Simulation summary

Q: What does GW (G₀W₀@PBEsol) give for BaZrO3 [I4/mcm] (-1.5% uniaxial strain along [001])?
A: The calculated smallest direct gap is 4.750 eV.
Experiment gives unstrained BaZrO3 (cubic perovskite, Pm-3m) a smallest direct gap of 4.86 eV (UV-visible transmittance).

Q: What does PET-OMAD-S (machine-learned potential) give for NbAs [I4₁md] (biaxial ε∥ = -1%, (001) plane)?
A: The energy relative to the unstrained cell is 2.785 meV/atom and the mean in-plane stress, positive in tension is -2.619 GPa.

Q: What does HSE06@PBE give for Ba₃O₂Te [I4/mmm]?
A: The calculated smallest direct gap is 2.113 eV.

Task: estimate the SevenNet-0 (machine-learned potential) result for Ba₃Mg₂HgB₃O₉F₃ [R3].
Answer: lowest optical phonon at the zone centre (negative if imaginary) 14.53 cm⁻¹